formula & space group & case & measured & theory & result \\
\hline
SrSn & Cmcm, orthorhombic & - & volume 34.25 Å³/atom (diffraction) & DFT (PBEsol) & volume 34 Å³/atom \\
zinc-blende AlP & - & - & bulk modulus 95 GPa & DFT (PBEsol) & bulk modulus 87 GPa \\
VRuSi & F$\bar{4}$3m, cubic & - & - & DFT (PBEsol) & volume 15 Å³/atom \\
SrAs & P$\bar{6}$2m, hexagonal & using the SrP cell parameters & - & rSCAN & calculated band gap 0.3 eV \\
GaAl$_{2}$P$_{3}$ & P3m1, trigonal & - & - & HSE06@PBE & calculated band gap 2.3 eV \\
rutile GeO$_{2}$ & - & - & volume 9.20 Å³/atom (diffraction) & rigid-ion Morse (force field) & volume 9 Å³/atom \\
sphalerite (ZnS) & - & at p = 4.5 GPa & ZnS (zincblende, F-43m) at ambient pressure: band gap 3.7 eV (300 K) & GW (G₀W₀@PBE) & calculated smallest direct gap 3.612 eV \\
Nb$_{2}$VCN$_{2}$ & P$\bar{6}$m2, hexagonal & - & - & r2SCAN meta-GGA & formation energy -0.9 eV/atom \\